ZnSnAsP in No. 81, 2/2 superlattice
functional: hybrid DFT (HSE06)
volume: 24.1 Å³/atom

Pt2Co in No. 139
functional: SevenNet-l3i5 (machine-learned potential)
volume: 13.9 Å³/atom

NbCo2Ga in Fm-3m
functional: SCAN
volume: 12.9 Å³/atom
measured: volume 13.17 Å³/atom (diffraction)

NbMo3 in No. 123
functional: DFT (r2SCAN)
volume: 16.2 Å³/atom

CsSrSb in No. 129
functional: DFT-PBEsol
volume: 46.3 Å³/atom

ordered NbSe0.5S0.5 in No. 25, 2/2 superlattice
functional: DFT-PBEsol
volume: 16.2 Å³/atom

Sr3Pb3Sn2O2 in R-3m, 2 + 2 superlattice
functional: SevenNet-0 (machine-learned potential)
volume: 27.0 Å³/atom

Pt2Ge2TeSe in No. 4, 2/2 superlattice
functional: DFT (r2SCAN)
volume: 19.7 Å³/atom

ordered Sc0.5In0.5N in No. 113, 2/2 superlattice
functional: hybrid DFT (HSE06)
volume: 15.6 Å³/atom

Mo2CoNi in No. 25
functional: DFT (r2SCAN)
volume: 12.7 Å³/atom

SrLi2O2 in I41/amd
functional: DFT (r2SCAN)
volume: 13.7 Å³/atom

ordered InAs0.5P0.5 in No. 123, 1/1 superlattice
functional: DFT-PBEsol
volume: 21.5 Å³/atom

MnFePtNi3 in Pmmm, 1 + 1 superlattice
functional: PET-OMat-S (machine-learned potential)
volume: 12.3 Å³/atom

Cs3RbK2BiAs in No. 156, 1/1 superlattice
functional: DFT-PBEsol
volume: 46.2 Å³/atom

Sr2Li2BiSbTe6 in No. 6, 1/1 superlattice
functional: DFT (r2SCAN)
volume: 32.8 Å³/atom

wolframite-type InVO4 in P2/c
functional: BEEF-vdW
volume: 11.5 Å³/atom
measured: InVO4 (Cmcm): volume 13.53 Å³/atom (diffraction)

ordered Sn0.5Si0.5O2 in No. 65
functional: DFT (r2SCAN)
volume: 9.9 Å³/atom

NbCoGe in Pnma
functional: DFT-PBEsol
volume: 13.8 Å³/atom

Ca2Sn2AsP in No. 99
functional: DFT-PBEsol
volume: 25.6 Å³/atom

SnSeS in No. 7, 2/2 superlattice
functional: DFT-PBEsol
volume: 28.9 Å³/atom

In2Ga2P2AsSb in No. 5, 3/3 superlattice
functional: SevenNet-0 (machine-learned potential)
volume: 26.3 Å³/atom

ordered Al0.5Ga0.5N in No. 156, 2/2 superlattice
functional: DFT-PBEsol
volume: 10.9 Å³/atom

TiSnS4 in C2/m
functional: r2SCAN+D3(BJ)
volume: 21.3 Å³/atom

HfCoNiSi3 in No. 160
functional: DFT (r2SCAN)
volume: 14.4 Å³/atom